| Formula | Space group | Case | Method | Remark | Result | experimental value |
|---|---|---|---|---|---|---|
| rhombohedral Nb1 Rb3 Se1 Te3 | R3m, rhombohedral | neutral Se antisite on the Te site (Se_Te), supercell of 32 atoms | DD-r2SCANH | - | calculated largest energy gap near the Fermi level 2.568 eV; calculated E_LUMO − E_HOMO 2.568 eV | - |
| monoclinic Cu1 Ga3 Hf3 | C2/m, monoclinic | Ta substituting for Hf (Ta_Hf) (9-fold site), 16.7% Ta doping | DFT (PBEsol) | - | average DOS within approximately ±0.4 eV of the Fermi level 0.548 states/eV per atom | - |
| orthorhombic Ba1 Mg5 Pt2 | Immm, orthorhombic | (010) facet, 12.2 Å thick layer | DFT (PBEsol) | - | average DOS within approximately ±0.2 eV of the Fermi level 0.555 states/eV per atom | - |
| hexagonal Al1 Au1 Ti1 | P6_3/mmc, hexagonal | (11-20) facet, 6.6 Å thick layer | HSE12s | - | average DOS within approximately ±0.2 eV of the Fermi level 0.766 states/eV per atom | - |
| Ag1 Al2 Cu4 | - | slab cut parallel to the (100) plane, ~8 Å thick, indexed on the ordered crystal's axes | r2SCAN meta-GGA | - | E_vac − E_F 4.1 eV | - |
| CaNiF6 | R-3 | O substituting for F, 1 in 24 | WC | - | calculated largest energy gap near the Fermi level 0.541 eV; calculated E_LUMO − E_HOMO 0.541 eV | - |
| monoclinic Ag1 O7 Sc1 V2 | C2, monoclinic | W substituting for vanadium (W_V), 1 of 6 replaced | DD-RSH-CAM | - | calculated largest energy gap near the Fermi level 4.383 eV; calculated E_LUMO − E_HOMO 4.383 eV; cell spin magnetic moment 1 μ_B; largest local magnetic moment (spin contribution) 0.981 μ_B | - |
| tetragonal Ca2 Ga3 Si1 Zn4 | P-4m2, tetragonal | - | DFT-LDA | - | average DOS within approximately ±0.4 eV of the Fermi level 0.307 states/eV per atom | - |
| monoclinic Au5 Co1 In4 | Cm, monoclinic | (010) facet, 4.4 Å thick layer | DFT (PBEsol) | - | E_vac − E_F 4.5 eV | - |
| rhombohedral N2 Y1 Zr1 | R-3m, rhombohedral | (11-20) facet, 13.2 Å thick layer | HSE06 hybrid DFT | - | average DOS within approximately ±0.2 eV of the Fermi level 0.288 states/eV per atom | - |
| Cs2AuMnBr6 | I4/mmm | - | HLE16 | - | net magnetic moment μ 0.4 Bohr magnetons per atom | - |
| scheelite ScVO4 | - | Nb substituting for Sc (Nb_Sc), 1 of 8 replaced | DFT-LDA | - | calculated E_LUMO − E_HOMO 0.000 eV | - |
| tetragonal Hg3 Se4 Sn1 | I-42m, tetragonal | - | PET-OMAD-S (machine-learned potential) | without LO-TO splitting | highest optical phonon frequency at Γ 161 cm-1 | - |
| rhombohedral Sb3 Sr1 Zn3 | R-3, rhombohedral | Pb substituting for Sb (Pb_Sb), 1 of 12 replaced | DFT (PBEsol) | - | substitutional energy 0.8 eV | - |
| monoclinic Ga1 In1 La2 O6 | C2/m, monoclinic | - | HSE06 hybrid DFT | - | calculated bandgap energy 4.8 eV | - |
| tetragonal Ir2 Mg1 Sc3 | P4/mmm, tetragonal | (110) facet, 6.6 Å thick layer | HSE06 hybrid DFT | doubtful: it includes the strain energy of another functional's geometry | E_surf 1.5 J m-2 | - |
| Sc6SnSe5 | C2/m | Ta substituting for Sc (site 1 of 2), 1 in 24 | DFT (PBEsol) | - | substitutional energy 3.5 eV | - |
| orthorhombic Al1 Ga2 Sr1 | Pnma, orthorhombic | (001) facet, 5.7 Å thick layer | DFT (PBEsol) | doubtful | E_vac − E_F 3.5 eV | - |
| hexagonal As1 C2 Hf4 Se1 | P-6m2, hexagonal | (11-20) facet, 5.1 Å thick layer | rev-vdW-DF2 | doubtful: it includes the strain energy of another functional's geometry | E_surf 2.4 J m-2 | - |
| monoclinic Cr2 Hf2 N6 Nb1 Ta1 | C2, monoclinic | - | DFT (PBEsol) | - | average DOS within approximately ±0.4 eV of the Fermi level 0.427 states/eV per atom; spin polarization ratio near the Fermi energy 0.33 %; G_Hill 141.2 GPa; aggregate Young's modulus Y (VRH) 362.8 GPa; highest Γ-point phonon frequency of the simulation cell 682.8 cm-1; largest local magnetic moment (spin contribution) 1.984 μ_B | - |
| tetragonal Ag2 Hg1 O4 | I4_1/a, tetragonal | neutral vacancy on the Ag sublattice (V_Ag), supercell of 28 atoms | PBE0 | - | cell spin magnetic moment 3 μ_B; largest local magnetic moment (spin contribution) 0.638 μ_B | - |
| tetragonal Al2 Ru3 Ta1 Ti4 | P4mm, tetragonal | - | BEEF-vdW | - | average DOS within approximately ±0.2 eV of the Fermi level 0.992 states/eV per atom | - |
| orthorhombic Be1 Cu2 Ge1 Se4 | Amm2, orthorhombic | - | DFT (PBEsol) | - | V/N 20 Å³/atom | - |
| tetragonal Co2 Si2 W1 | I4/mmm, tetragonal | - | DFT (PBEsol) | - | average DOS within approximately ±0.2 eV of the Fermi level 0.741 states/eV per atom; G_Hill 88.98 GPa; aggregate Young's modulus Y (VRH) 238.0 GPa; C11 335.1 GPa; C12 211.1 GPa; C13 178.2 GPa | - |
| monoclinic Mo3 Na2 O16 Te3 | C2, monoclinic | neutral vacancy on the O sublattice (V_O) (site 8 of 8), supercell of 24 atoms | TASK | doubtful | calculated largest energy gap near the Fermi level 1.828 eV | undoped Mo3 Na2 O16 Te3 (C2): band gap 2.95 eV |
| A15 V3Ir | Pm-3n | Pt substituting for Ir, 25% Pt | r2SCAN meta-GGA | - | lattice constant a 4.763 Å; average distance from the dopant site to its 12 nearest neighbors 2.678 Å; relative change in volume per atom 0.426 % | - |
| IrBiTe | P213 | - | HSE06 hybrid DFT | - | calculated bandgap energy 1.0 eV | - |
| Ba1 Zn1 | - | slab cut parallel to the (110) plane, thickness ≈ 11 Å | HSE06 hybrid DFT | - | average DOS within approximately ±0.2 eV of the Fermi level 0.620 states/eV per atom | - |
| pyrite-type GeN2 | Pa-3, cubic | (001) facet, 4.7 Å thick layer | HISS | - | calculated direct band gap 3.610 eV | - |
| orthorhombic ordered In0.2Ga0.8N | Imm2, orthorhombic | C substituting for N (C_N) (next to 2 Ga and 2 In), 1 of 15 replaced | HSE06 hybrid DFT | - | lattice constant a 3.218 Å; lattice parameter b 16.40 Å; c-axis lattice parameter 4.620 Å; average distance from the dopant site to its 4 nearest neighbors 2.080 Å; relative change in volume per atom 0.671 % | - |
| monoclinic Hf1 S2 Te2 Zr1 | P2/m, monoclinic | nanosheet, number of layers: 2 | DFT-LDA | - | E_vac − E_F 5.3 eV | - |
| orthorhombic Ag1 Co2 F8 Ga1 | Cmmm, orthorhombic | Pb substituting for Ag (Pb_Ag), 1 of 4 replaced | vdW-DF2 | not the ground state | cell spin magnetic moment 23 μ_B; largest local magnetic moment (spin contribution) 2.612 μ_B | - |